Computed values

- ordered MoS1.5Se0.5 (P2_1/m), 2D sheet, 1-layer-thick film: HSE06@PBE calculated smallest valence-to-conduction band gap at the same k-point 2.122 eV
- PbCdSTe (11-20) surface (R3m), 6.3 Å thick: LDA calculated smallest valence-to-conduction band gap at the same k-point 1.939 eV
- ordered ScSbSe0.5Te2.5 (010) surface (Cm), 4.0 Å thick: HSE06 calculated smallest valence-to-conduction band gap at the same k-point 1.605 eV
- Bi2Te3 (R-3m), 2D sheet, 1-layer-thick film: HSEsol calculated smallest valence-to-conduction band gap at the same k-point 1.752 eV; vs experiment: bulk Bi2Te3 (R-3m): smallest direct gap 0.18 eV
- MgBe2Pb2S5 (100) surface (C2/m), 19.3 Å thick: HSE06@PBE calculated smallest valence-to-conduction band gap at the same k-point 1.825 eV
- RbAsF6 (R-3): r2SCAN calculated smallest valence-to-conduction band gap at the same k-point 6.458 eV
- ordered Mg0.25Zn0.75O (11-20) surface (P3m1), 8.2 Å thick: PBEsol+D3(BJ) calculated smallest valence-to-conduction band gap at the same k-point 1.792 eV; vs experiment: Mg0.25Zn0.75O (alloy, P63mc): band gap 3.83 eV (film, optical absorption)
- alpha-GeS, 2D sheet, 1-layer-thick film: PBE0@PBE calculated smallest valence-to-conduction band gap at the same k-point 3.160 eV; vs experiment: bulk GeS (Pnma): smallest direct gap 1.59 eV (single crystal, 295 K, photoreflectance)
- wurtzite AlP (P63mc), (11-20) surface, 7.8 Å film: PBE calculated smallest valence-to-conduction band gap at the same k-point 1.938 eV; vs experiment: bulk AlP (phase not stated): smallest direct gap 3.62 eV (77 K)
- GaSb, (110) slab, film thickness ~11 Å: PBE calculated smallest valence-to-conduction band gap at the same k-point 0.624 eV
- C3Si (11-20) surface (R3m), 8.5 Å thick: r2SCAN (remark: doubtful: the gap is so narrow that the bands may be crossed or inverted) calculated smallest valence-to-conduction band gap at the same k-point 0.367 eV
- Bi4Se5Te (C2/m), sheet, 2 layers: HSE06@PBE calculated smallest valence-to-conduction band gap at the same k-point 0.913 eV
- Ge2Sb2Te5 (Cm), (010) surface, 12.2 Å film: HSE06 calculated smallest valence-to-conduction band gap at the same k-point 0.826 eV; vs experiment: bulk Ge2Sb2Te5 (alloy, P-3m1): optical gap 0.5 eV (optical absorption edge)
- GaIn2As3 (100) surface (I-4m2), 8.4 Å thick: PBE calculated smallest valence-to-conduction band gap at the same k-point 0.864 eV
- sphalerite ZnTe: HSE06@PBE calculated smallest valence-to-conduction band gap at the same k-point 1.901 eV; vs experiment: band gap 2.3 eV (zincblende)
- Zn2SSe (P63mc), (10-10) surface, 10.1 Å film: PBE0@PBE calculated smallest valence-to-conduction band gap at the same k-point 3.455 eV
- ordered WS1.5Se0.5 (Pm), 2D sheet, 1-layer-thick film: r²SCAN+rVV10 calculated smallest valence-to-conduction band gap at the same k-point 1.896 eV
- cuprite-type Ag2O (Pn-3m): vdW-DF-C09 (remark: doubtful: the gap is so narrow that the bands may be crossed or inverted) calculated smallest valence-to-conduction band gap at the same k-point 0.075 eV; vs experiment: band gap 1.2 eV
- AlGaInN3 (P3m1): HSE06@PBE calculated smallest valence-to-conduction band gap at the same k-point 1.768 eV
- SnSSe (C2/m): HSE06@PBE calculated smallest valence-to-conduction band gap at the same k-point 1.682 eV
- SnMg2O4 (Pbam): PBE0@PBE calculated smallest valence-to-conduction band gap at the same k-point 5.383 eV
- CdPbSSe (R3m): r2SCAN calculated smallest valence-to-conduction band gap at the same k-point 1.666 eV
- tetragonal rutile SnO2 (100) surface, 7.1 Å thick: PBEsol calculated smallest valence-to-conduction band gap at the same k-point 1.817 eV; vs experiment: bulk SnO2 (P42/mnm): band gap 3.6 eV (300 K, optical)
- HfSnO4 (P21/c): PBE calculated smallest valence-to-conduction band gap at the same k-point 2.495 eV
- alpha-Ga2O3 (0001) surface, 9.1 Å thick: PBE calculated smallest valence-to-conduction band gap at the same k-point 2.658 eV; vs experiment: bulk Ga2O3 (α (corundum), R-3c): smallest direct gap 5.3 eV
- PdLi2O2 (010) surface (Immm), 5.7 Å thick: AM05 calculated smallest valence-to-conduction band gap at the same k-point 1.177 eV
- 1T-Sc2CCl2, 2D sheet, 1-layer-thick film: r2SCAN calculated smallest valence-to-conduction band gap at the same k-point 1.479 eV
- beta-Si3N4 (0001) surface, 4.4 Å thick: HSE06@PBE calculated smallest valence-to-conduction band gap at the same k-point 2.697 eV; vs experiment: bulk Si3N4 (Fd-3m): band gap 5.05 eV
- 2H-WTe2 (P6_3/mmc), 2D sheet, 3-layer: HSE06@PBE calculated smallest valence-to-conduction band gap at the same k-point 1.558 eV
- BaCO3 (Pnma), (001) surface, 4.4 Å film: HSE06@PBE calculated smallest valence-to-conduction band gap at the same k-point 5.096 eV
- CsRbPt3S4 (Fmm2), (110) surface, 5.5 Å film: PBEsol calculated smallest valence-to-conduction band gap at the same k-point 0.309 eV
- Ga2AlN3 (P3m1), (11-20) surface, 4.8 Å film: r²SCAN+rVV10 calculated smallest valence-to-conduction band gap at the same k-point 1.647 eV; vs experiment: Ga2AlN3 (alloy, P63mc): band gap 4.09 eV (film, photoluminescence peak)